DFT results

compound & symmetry & system & functional & volume [Å³ per atom] & measured \\
\hline
Mg$_{3}$ZnGe$_{2}$Si$_{2}$N$_{8}$ & P1, #1 & - & DFT (PBE) & 11.5 & - \\
Ca$_{2}$CdZnS$_{4}$ & P4/mmm, #123 & - & DFT (PBE) & 21.3 & - \\
ordered Ta$_{0.5}$Nb$_{0.5}$Mo & P2/m, #10 & - & DFT (PBEsol) & 16.3 & - \\
zirconium disulfide (ZrS$_{2}$) & P$\bar{3}$m1, #164 & - & PBE+D3(BJ) & 21.8 & - \\
InGa2As3 & Pm & Pm order with 50% unlike pairs & DFT (PBEsol) & 24.5 & - \\
cubic diamond (carbon) & - & - & PET-OMAD-S (machine-learned potential) & 5.6 & volume = 5.67 Å³/atom (303 K, diffraction) \\
TaVN$_{2}$ & P3m1, #156 & -2% [0001] uniaxial strain & r2SCAN meta-GGA & 11.3 & - \\
TiNbO$_{4}$ & Cmmm, #65 & - & DFT (PBEsol) & 11.0 & - \\
CoAuNi$_{2}$Si$_{4}$ & Pm, #6 & (001) in-plane biaxial strain of -1% & DFT (PBEsol) & 12.7 & - \\
NaSn2 & Fd-3m & - & SevenNet-0 (machine-learned potential) & 30.8 & NaSn2 (C2/m): volume = 28.91 Å³/atom (150 K, diffraction) \\
rock-salt InN & Fm-3m & - & DFT-LDA & 12.4 & InN (P63mc): volume = 15.39 Å³/atom (diffraction) \\
Gd6Rh12PdHg4 & Im-3m & - & PBE+U & 19.7 & - \\